Formula; Space group; Case; Theory; Remark; Highest zone-center phonon frequency [cm-1]; experiment
orthorhombic ordered Mg0.5Zn0.5O; Pmn21; -2.4% uniaxial strain along [001], other dimensions held; rigid-ion Morse (force field); without LO-TO splitting; 713; -
In3PAs2; P63mc; -; PET-OMat-S+D3(BJ) (machine-learned potential); without LO-TO splitting; 312; -
tetragonal YSc2GaN4; I4/mmm; -; PBE; without LO-TO splitting; 507; -
hexagonal ZrN; P63/mmc; -0.8% biaxial strain in the (0001) plane; r2SCAN; without LO-TO splitting; 623; -
zinc-blende InP; F-43m; -1.5% biaxial strain in the (001) plane; Vashishta (force field); without LO-TO splitting; 331; unstrained InP (zinc blende (B3), F-43m): highest zone-centre phonon = 306.9 cm⁻¹ (confocal micro-Raman)
trigonal Y2InN3; P-3m1; -; PBEsol; without LO-TO splitting; 560; -
ZrPtSi; F-43m; -1.5% biaxial strain in the (001) plane; LDA; without LO-TO splitting; 285; -
rhombohedral ordered Si0.5Ge0.5; R3m; +1% biaxial strain in the (0001) plane, other dimensions held; PET-MAD-S 1.6 (machine-learned potential); without LO-TO splitting; 450; Si0.5Ge0.5 (diamond-type random alloy, Fd-3m): highest zone-centre phonon = 490 cm⁻¹ (film, 300 K, Raman scattering)
monoclinic PbSeO3; P21/m; +1.6% biaxial strain in the (001) plane; rVV10; without LO-TO splitting; 720; -
cubic BaCl2; Fm-3m; -0.75% uniaxial strain along [001]; PBE; without LO-TO splitting; 157; -
rhombohedral B6P; R-3m; at 6 GPa; PET-OMat-S (machine-learned potential); without LO-TO splitting; 1075; -
tetragonal KLaHf2O6; P4/mmm; at 3 GPa; r2SCAN+D3(BJ)-ATM; without LO-TO splitting; 809; -
tetragonal Hg3S2Te; I4/mmm; -; LDA; without LO-TO splitting; 242; -
tetragonal KAg2PS4; I-42m; +3% biaxial strain in the (100) plane, other dimensions held; PBEsol; without LO-TO splitting; 496; -
tetragonal BaPbHf2O6; P4/mmm; -3% biaxial strain in the (001) plane; PBEsol; without LO-TO splitting; 715; -
tetragonal Cu3Al3N2F6; P-4m2; -; PET-MAD-S 1.6 (machine-learned potential); without LO-TO splitting; 693; -
orthorhombic ordered AlP0.25As0.75; Amm2; -; PET-OMat-S (machine-learned potential); without LO-TO splitting; 390; -
rhombohedral ZnSnN2; R-3m; on the lattice of ZnGeN2; PET-OMat-S (machine-learned potential); without LO-TO splitting; 649; -
GeZrO4; P-4m2; -; vdW-DF-cx; without LO-TO splitting; 702; GeZrO4 (I41/a): highest zone-centre phonon = 802 cm⁻¹ (powder, Raman spectroscopy)
Sc2YInN4; Pmm2; -; PBEsol; without LO-TO splitting; 591; -
wurtzite ZnO; P63mc; +1.5% uniaxial strain along [11-20]; PBEsol; without LO-TO splitting; 526; unstrained ZnO (P63mc): highest zone-centre phonon = 551.7 cm⁻¹ (single crystal, 10 K, inelastic neutron scattering)
sphalerite ZnTe; -; -; Stillinger-Weber (force field); without LO-TO splitting; 280; highest zone-centre phonon = 177 cm⁻¹ (zinc blende, single crystal, 300 K, off-resonance Raman)
cubic ordered Si0.625Ge0.375; P-43m; -; PBE+D2; without LO-TO splitting; 479; -
InAl3O6; R3; on the lattice of GaAl3O6; PBEsol; without LO-TO splitting; 777; -
marcasite-type RuP2; -; -; MACE-MPA-0 (machine-learned potential); without LO-TO splitting; 419; -
orthorhombic La2PdAuSi4; Amm2; -; MACE-MPA-0 (machine-learned potential); without LO-TO splitting; 336; -
Ga3AlP2Bi2; Amm2; -; PBE; without LO-TO splitting; 365; -
2H-SnS2; -; -3% uniaxial strain along [11-20]; PBE+D3(BJ); without LO-TO splitting; 341; unstrained SnS2 (P-3m1): highest zone-centre phonon = 339 cm⁻¹ (single crystal, room-temperature far-infrared reflectivity)
monoclinic CdHgZnTe3; Cm; -; Stillinger-Weber (force field); without LO-TO splitting; 259; -
tetragonal ordered Sc0.5Al0.5N; P4/mmm; +1.6% biaxial strain in the (110) plane, other dimensions held; MACE-MPA-0 (machine-learned potential); without LO-TO splitting; 517; -
cubic PbSiO3; Pm-3m; -; PET-OMAD-S (machine-learned potential); without LO-TO splitting; 538; -
orthorhombic ordered Si0.5Sn0.5; Fmmm; -2.4% biaxial strain in the (010) plane; PBEsol; without LO-TO splitting; 449; -